Calculated properties

[DFT-r2SCAN] monoclinic intermetallic ScPd8Ga2 [No. 12]: resistivity times mean free path along worst axis = 20.4 ×10⁻¹⁶ Ω m²
[r2SCAN+rVV10] triclinic Cs2TeSe8 [No. 2]: electrons per atom (filled shells, Cs 5p) = 6.0, band centre from the valence band top (filled shells, Cs 5p) = -8.88 eV, electrons per atom (filled shells, Te 5s) = 2.0, band centre from the valence band top (filled shells, Te 5s) = -11.09 eV, electrons per atom (filled shells, Te 5p) = 3.8, band centre from the valence band top (filled shells, Te 5p) = -3.14 eV
[r2SCAN+rVV10] monoclinic ordered NaInTe0.5S1.5 [No. 5]: electron density of states mass = 0.27 m_e, effective density of conduction states at 300 K = 3.5e+18 per cm³, distance to the next conduction band = 1.26 eV, hole mass = 0.89 m_e, hole density of states mass = 0.93 m_e, effective density of valence states at 300 K = 2.2e+19 per cm³
[DFT-r2SCAN] triclinic barium oxalate [No. 2]: elastic constant (C45) = 2.3 GPa, elastic constant (C46) = -3.7 GPa, elastic constant (C56) = -1.5 GPa
[r2SCAN+rVV10] cubic Ca2P (calcium phosphide) [No. 225]: permittivity at 633 nm (ε1) = 4.1, permittivity at 633 nm (ε2) = 4.2
[DFT-r2SCAN] monoclinic K2MgZrMo4O16 [No. 12]: quadrupole coupling size (Mg) = 3.09 MHz, highest NQR line (Mg) = 0.928 MHz, field gradient Vzz (Zr) = -4.79 ×10²¹ V/m², field gradient's asymmetry (Zr) = 0.91, quadrupole coupling size (Zr) = 20.4 MHz, highest NQR line (Zr) = 5.47 MHz
[DFT-r2SCAN] KH2PO4 [Cc]: calculated least direct gap = 6.07 eV; vs lab value: KH2PO4 (tetragonal paraelectric, I-42d): band gap 7.6 eV
[DFT-r2SCAN] hexagonal intermetallic Mg3Ru2ZnSn3 [No. 189]: mean interband ε2 from 800 to 2500 nm = 24
[DFT-r2SCAN] tetragonal intermetallic YSc15Zr4 [No. 123]: net magnetic moment = 0.00 μB/atom
[DFT-r2SCAN] CuMn2GeS4 [I-42m]: wavelength (dip in reflectance) = 570 nm, reflectance (dip in reflectance) = 22 %
[r2SCAN+rVV10] BaSrSeS [R3m]: hole mass (in the ab plane) = 0.96 m_e, hole mass (along c) = 0.95 m_e
[r2SCAN+rVV10] triclinic C22H22MnN8O6S2 [No. 2]: volume = 10.4 Å³/atom
[DFT-r2SCAN] monoclinic BaP3NO11 [No. 14]: electron mass (along a) = 45 m_e
[DFT-HSE06] Fr2NaNpCl6 [Fm-3m]: calculated band gap = 3.75 eV
[DFT-r2SCAN] orthorhombic K3NaP2O7 [No. 20]: formation energy = -2.44 eV/atom
[r2SCAN+U+rVV10] trigonal PaVI6 (protactinium vanadium iodide) [No. 162]: sizes of spin moments (with spin-orbit coupling, Pa) = 0.99 μB, sizes of spin moments (with spin-orbit coupling, V) = 2.65 μB, net spin moment (with spin-orbit coupling) = 3.94 μB per formula unit
[r2SCAN+U] MoSi2O6 [C2/c]: site moments (Mo) = 1.09 μB
[DFT-r2SCAN] tetragonal SrMg2AuSi (strontium magnesium gold silicide) [No. 107]: states at the Fermi level = 0.37 per eV per atom
[DFT-r2SCAN] tetragonal ZrRu2RhB (zirconium ruthenium rhodium boride) [No. 123]: permittivity at 633 nm (ε1) = 17, permittivity at 633 nm (ε2) = 17
[DFT-r2SCAN] Ba2Pt3O8 [C2/m]: mean electron effective mass = 3.60 m_e
[DFT-r2SCAN] tetragonal TiRh6Ge (titanium rhodium germanide) [No. 123]: width of hyperbolic range = 0.00 eV, mean interband ε2 from 800 to 2500 nm = 53
[DFT-r2SCAN] tetragonal CaAg5F8 (calcium silver fluoride) [No. 82]: elastic constant (C11) = 103 GPa, elastic constant (C12) = 44.8 GPa, elastic constant (C13) = 41.4 GPa, elastic constant (C33) = 70.3 GPa, elastic constant (C44) = 1.1 GPa, elastic constant (C66) = 24.5 GPa
[DFT-r2SCAN] Ge5Se4S [C2/m]: permittivity at 633 nm (ε1) = 21, permittivity at 633 nm (ε2) = 59
[DFT-HSE06] orthorhombic Ba4Fe2PtO10 (barium iron platinum oxide) [No. 64]: sizes of the largest moments within atomic spheres (Fe) = 3.38 μB, sizes of the largest moments within atomic spheres (O) = 0.10 μB
[DFT-r2SCAN] rhombohedral intermetallic MoGa5 [No. 167] (remark: metallic, and in good metals electrons carry most of the heat): bulk over shear modulus = 1.79, longitudinal sound speed = 4.95 km/s, transverse sound speed = 2.80 km/s, mean sound speed = 3.11 km/s, Debye temperature = 370 K, minimum lattice thermal conductivity = 0.93 W/(m K)
[r2SCAN+rVV10 shifted to the HSE06 gap] monoclinic FrH4I3 [No. 12]: calculated onset above band gap = 0.18 eV, onset of direct absorption at 10 per μm = 2.63 eV, direct absorption at 589 nm = 0.00 per μm, efficiency of an ideal solar cell 0.5 μm thick by direct absorption = 9.5 %
[DFT-r2SCAN] tetragonal intermetallic MgNiIn5 [No. 123]: colour CIELAB (L*) = 90, colour CIELAB (a*) = 0.00, colour CIELAB (b*) = 1, colour CIELAB (C*) = 1
[r2SCAN+rVV10] orthorhombic Cs2Pt3Po4 [No. 69]: mean electron effective mass = 0.56 m_e
[DFT-r2SCAN] monoclinic intermetallic Ti2Pd3Au2 [No. 12]: elastic constant (C44) = 70.3 GPa, elastic constant (C55) = 46.6 GPa, elastic constant (C66) = 83.9 GPa, elastic constant (C15) = -15.4 GPa, elastic constant (C25) = 11.6 GPa, elastic constant (C35) = 20.5 GPa
[DFT-r2SCAN] orthorhombic Sm2SnS5 (samarium tin sulfide) [No. 55]: electron density of states mass = 0.22 m_e, effective density of conduction states at 300 K = 2.6e+18 per cm³, distance to the next conduction band = 1.08 eV, hole mass = 1.0 m_e, hole density of states mass = 1.6 m_e, effective density of valence states at 300 K = 5.1e+19 per cm³
[DFT-r2SCAN] TiTa2W8 [C2/m]: electrons per atom (filled shells, Ti 3d) = 2.9, band centre from the Fermi level (filled shells, Ti 3d) = -1.60 eV, electrons per atom (filled shells, Ta 5d) = 4.0, band centre from the Fermi level (filled shells, Ta 5d) = -2.33 eV, electrons per atom (filled shells, W 5d) = 5.0, band centre from the Fermi level (filled shells, W 5d) = -2.51 eV
[r2SCAN+rVV10] C8H12BClN4Se2Zn [P-1]: field gradient Vzz (Zn) = 7.72 ×10²¹ V/m², field gradient's asymmetry (Zn) = 0.21, quadrupole coupling size (Zn) = 22.8 MHz, highest NQR line (Zn) = 6.78 MHz, field gradient Vzz (B) = -1.41 ×10²¹ V/m², field gradient's asymmetry (B) = 0.76